Task: estimate the GFN1-xTB (tight binding) result for Ru6Ir (P-3m1, No. 164) (+0.8% biaxial strain in the (10-10) plane).
Answer: strain energy 2.913 meV per atom and average in-plane stress (tensile positive) 3.501 GPa

Task: estimate the HSE06 result for Tl3CeF6 (Fm-3m, No. 225) (at 1.5 GPa).
Answer: magnetic moment 0.10 Bohr magnetons per atom

Q: What does PET-OMat-S (machine-learned potential) give for rhombohedral Al4C3 (R-3m, No. 166) (+0.8% biaxial strain in the (0001) plane)?
A: The volume is 11.8 Å³/atom.
As measured, unstrained Al4C3 (R-3m) has a volume of 11.42 Å³/atom (diffraction).

Task: estimate the PBEsol result for Pb6SSe2Te3 (C2/m, No. 12) (+1.2% biaxial strain in the (001) plane).
Answer: unit cell dimension a 7.734 Å, b lattice parameter 13.39 Å, length of lattice vector c 7.557 Å, D_calc 8.196 g/cm³, ⟨d_NN⟩ 3.065 Å and minimum distance from Se to its nearest neighbors 3.070 Å